{"formula": "Al4As3P", "sg": "P-43m", "xc": "PBE", "minimum optical phonon frequency ω_min at the Γ point (imaginary modes negative) [cm^-1]": 99.86, "mean electronic dielectric constant ε∞": 9.151}
{"formula": "V2C", "sg": "Fd-3m", "xc": "RPBE", "remark": "doubtful: it includes the strain energy of another functional's geometry", "E_form [eV/atom]": -0.4, "observed": "V2C (phase not stated): formation enthalpy = -147.4 kJ/mol"}
{"formula": "Mg2Nb2VO8", "sg": "C2/c", "xc": "r²SCAN", "net magnetic moment μ [Bohr magnetons per atom]": 0.0}
{"formula": "GeC", "sg": "P3m1", "xc": "PET-MAD-S 1.6+D3(BJ) (machine-learned potential)", "c44 [GPa]": 129.7, "Poisson's ratio (Voigt–Reuss–Hill average)": 0.178, "theoretical Vickers hardness (Hv, empirical model) [GPa]": 22.76, "longitudinal wave velocity of the polycrystalline aggregate [km/s]": 8.041, "transverse acoustic velocity vT in polycrystalline form [km/s]": 5.031, "Debye temperature from elastic constants [K]": 724.6}
{"formula": "AlBN2", "sg": "P3m1", "case": "-3% biaxial strain in the (0001) plane, other dimensions held", "xc": "HSE06@PBE", "calculated Eg [eV]": 4.8}
{"formula": "antiperovskite PbSr3O", "xc": "PBEsol", "polycrystalline shear modulus in the Voigt-Reuss-Hill approximation [GPa]": 37.78, "modulus of elasticity (Hill average) [GPa]": 89.16, "c11 [GPa]": 92.43, "c12 [GPa]": 23.45, "c44 [GPa]": 40.15, "Poisson's ratio (Voigt–Reuss–Hill average)": 0.180}
{"formula": "Zn5Pt5Li2", "sg": "Cmm2", "xc": "PBEsol", "N(E) within ~0.4 eV of EF [states/eV per atom]": 0.348}
{"formula": "Mg3ZnO4", "sg": "Pmmm", "case": "-3% uniaxial strain along [100], other dimensions held", "xc": "PBEsol", "elastic strain energy [meV atom⁻¹]": 9.562, "uniaxial stress (+ tensile, − compressive) [GPa]": -10.82}
{"formula": "Li2RhAlO4", "sg": "P-3m1", "xc": "AM05", "effective mass of electrons [mₑ]": 0.90}
{"formula": "ReSSe", "sg": "R3m", "xc": "optB88-vdW", "N(E) within ~0.2 eV of EF [states/eV per atom]": 0.961, "mean carrier speed at the Fermi energy [10⁵ m/s]": 2.442, "polycrystalline shear modulus in the Voigt-Reuss-Hill approximation [GPa]": 17.13, "modulus of elasticity (Hill average) [GPa]": 45.54, "c11 [GPa]": 89.32, "c12 [GPa]": 13.88}
{"formula": "MoWN2", "sg": "Pmm2", "case": "+1% (001) biaxial strain", "xc": "PET-OMAD-S (machine-learned potential)", "elastic strain energy [meV atom⁻¹]": 3.604, "mean in-plane stress (negative in compression) [GPa]": 5.936}
{"formula": "NbVK2O6", "sg": "Fm-3m", "xc": "PBEsol", "remark": "doubtful", "effective mass of electrons [mₑ]": 0.37}
{"formula": "ScIn5N6", "sg": "P31m", "xc": "WC", "cell volume per atom [Å³/atom]": 16}
{"formula": "Cs2IBr", "sg": "Fm-3m", "xc": "WC", "remark": "doubtful", "orientationally averaged effective hole mass (harmonic average) [mₑ]": 1.020}
{"formula": "Ta2LaLuO8", "sg": "P2", "xc": "PBE", "E_form [eV/atom]": -3.2}
{"formula": "K3ScCl6", "sg": "Fm-3m", "xc": "HSE06", "calculated lowest direct bandgap [eV]": 5.652}
{"formula": "YNi2Si2", "sg": "I4/mmm", "case": "at 2 GPa", "xc": "PBEsol", "cell volume per atom [Å³/atom]": 14, "observed": "YNi2Si2 (I4/mmm) at ambient pressure: volume = 14.97 Å³/atom (diffraction)"}
{"formula": "SnTiHfSiO8", "sg": "I-4m2", "case": "at a pressure of 12 GPa", "xc": "PBEsol", "cell volume per atom [Å³/atom]": 11}
{"formula": "rock-salt VN", "sg": "Fm-3m", "xc": "r²SCAN", "calculated Eg [eV]": 0.0, "observed": "band gap = 0 eV (NaCl type, a metal, no gap)"}
{"formula": "CuPt-ordered Ga2AsSb", "xc": "PET-OMat-S (machine-learned potential)", "E_form [eV/atom]": -0.2}
{"formula": "K2ClBr", "sg": "Cm", "xc": "PBEsol", "E_form [eV/atom]": -1.9}
{"formula": "BiTaO4", "sg": "C2/c", "xc": "PW91", "E_form [eV/atom]": -2.4}
{"formula": "Ge5Si3", "sg": "P3m1", "case": "-2.4% uniaxial strain along [11-20]", "xc": "r²SCAN", "remark": "doubtful: the gap is so narrow that the bands may be crossed or inverted", "calculated lowest direct bandgap [eV]": 0.546}
{"formula": "Hf3S4Se2", "case": "free-standing 2D crystal, +1.5% equibiaxial in-plane strain", "xc": "r²SCAN", "remark": "doubtful", "conduction band minimum below the vacuum level [eV]": 4.9}